| crystal | symmetry | case | functional | remark | result | measured |
|---|---|---|---|---|---|---|
| Ba2HfReO6 | P4/mmm | - | SevenNet-l3i5 (machine-learned potential) | - | elastic constant C44 64.73 GPa | - |
| Pb3C2Ge | P3m1 | - | PET-OMAD-S (machine-learned potential) | - | elastic constant C44 20.71 GPa | - |
| bct Sn | I4/mmm | - | GGA-PBEsol | - | elastic constant C44 21.92 GPa | - |
| K2Sn2CS | P3m1 | - | PET-MAD-S 1.6 (machine-learned potential) | - | elastic constant C44 8.70 GPa | - |
| TaSiC2 | P3m1 | - | PET-OMAD-S (machine-learned potential) | - | elastic constant C44 53.78 GPa; Hill-averaged Poisson ratio 0.314; longitudinal sound velocity v_l (polycrystalline) 6.362 km/s; shear sound speed (polycrystalline) 3.310 km/s; θ_D^el 479.1 K | - |
| Ga5AlN6 | R3 | - | MACE-MPA-0 (machine-learned potential) | - | elastic constant C44 84.76 GPa; Hill-averaged Poisson ratio 0.234; H_V (empirical estimate) 15.50 GPa; longitudinal sound velocity v_l (polycrystalline) 7.314 km/s; shear sound speed (polycrystalline) 4.311 km/s; θ_D^el 629.8 K | - |
| Ir | - | - | GGA-PBEsol | - | elastic constant C44 297.2 GPa; Hill-averaged Poisson ratio 0.234; longitudinal sound velocity v_l (polycrystalline) 5.666 km/s; shear sound speed (polycrystalline) 3.337 km/s; θ_D^el 456.6 K | C44 256 GPa (fcc, 298 K), Poisson's ratio 0.26, longitudinal speed of sound 5285 m/s (polycrystal, 293 K), transverse speed of sound 3050 m/s (fcc), Debye temperature 420 K (cubic) |
| SnGe4Si | P3m1 | - | r²SCAN | doubtful | elastic constant C44 42.75 GPa; Hill-averaged Poisson ratio 0.215; H_V (empirical estimate) 7.065 GPa; longitudinal sound velocity v_l (polycrystalline) 5.083 km/s; shear sound speed (polycrystalline) 3.061 km/s; θ_D^el 348.2 K | - |
| ScAuO2 | R-3m | at 10 GPa | SevenNet-l3i5 (machine-learned potential) | - | elastic constant C44 10.26 GPa; Hill-averaged Poisson ratio 0.415 | - |
| Na2InGa | F-43m | - | GGA-PBEsol | - | elastic constant C44 18.32 GPa; Hill-averaged Poisson ratio 0.288; longitudinal sound velocity v_l (polycrystalline) 3.257 km/s; shear sound speed (polycrystalline) 1.776 km/s; θ_D^el 209.9 K | - |
| Ga3As2Sb | P3m1 | constrained to the In3As2Sb lattice | GGA-PBEsol | - | elastic constant C44 24.43 GPa; Hill-averaged Poisson ratio 0.035; longitudinal sound velocity v_l (polycrystalline) 3.452 km/s; shear sound speed (polycrystalline) 2.397 km/s; θ_D^el 248.7 K | - |
| BaSr2Zr3O9 | P-3m1 | - | rigid-ion Morse (force field) | - | elastic constant C44 129.5 GPa; Hill-averaged Poisson ratio 0.264; longitudinal sound velocity v_l (polycrystalline) 7.535 km/s; shear sound speed (polycrystalline) 4.267 km/s; θ_D^el 579.2 K | - |
| GaAl2P3 | I-4m2 | - | GFN1-xTB (tight binding) | - | elastic constant C44 47.51 GPa; Hill-averaged Poisson ratio 0.267; H_V (empirical estimate) 5.585 GPa; longitudinal sound velocity v_l (polycrystalline) 6.496 km/s; shear sound speed (polycrystalline) 3.664 km/s; θ_D^el 434.7 K | - |
| In2Cu | Fm-3m | - | GGA-PBE | - | elastic constant C44 27.75 GPa; Hill-averaged Poisson ratio 0.300; longitudinal sound velocity v_l (polycrystalline) 3.629 km/s; shear sound speed (polycrystalline) 1.939 km/s; θ_D^el 230.4 K | - |
| NbGe2 | I4/mmm | - | PET-MAD-S 1.6 (machine-learned potential) | - | elastic constant C44 157.4 GPa | - |
| Hg2STe | P-4m2 | constrained to the Cd2STe lattice | Stillinger-Weber (force field) | - | elastic constant C44 22.22 GPa; Hill-averaged Poisson ratio 0.354; longitudinal sound velocity v_l (polycrystalline) 3.010 km/s; shear sound speed (polycrystalline) 1.429 km/s; θ_D^el 155.6 K | - |